First-principles data

1. Hf2Si3S (Cmcm): r2SCAN meta-GGA cell volume per atom 16.4 A^3/atom
2. InRbO2 (No. 15): r2SCAN meta-GGA cell volume per atom 29.2 A^3/atom
3. In2S3 (No. 206): r²SCAN+rVV10 cell volume per atom 22.8 A^3/atom [experiment: In2S3 (R-3c): volume 21.83 Å³/atom (diffraction)]
4. Na3Cu26 (P4/mmm): r²SCAN+rVV10 cell volume per atom 13.9 A^3/atom
5. IrPt6CuSi4 (P-43m): OFR2 cell volume per atom 15.0 A^3/atom
6. Nb13Hg3N12 (No. 187): r2SCAN meta-GGA cell volume per atom 12.4 A^3/atom
7. BiLa3O6 (No. 148): r²SCAN+rVV10 cell volume per atom 18.0 A^3/atom
8. MoTl7P8O16F16 (No. 12): r²SCAN+rVV10 cell volume per atom 16.2 A^3/atom
9. TaAgF8 (No. 63): r²SCAN+rVV10 cell volume per atom 13.3 A^3/atom
10. Zr21Lu6C26 (No. 225): r2SCAN meta-GGA cell volume per atom 13.6 A^3/atom
11. Al2TeSe2 (I41md): r²SCAN+rVV10 cell volume per atom 28.2 A^3/atom
12. Zn2RuH6 (No. 225): r2SCAN meta-GGA cell volume per atom 7.5 A^3/atom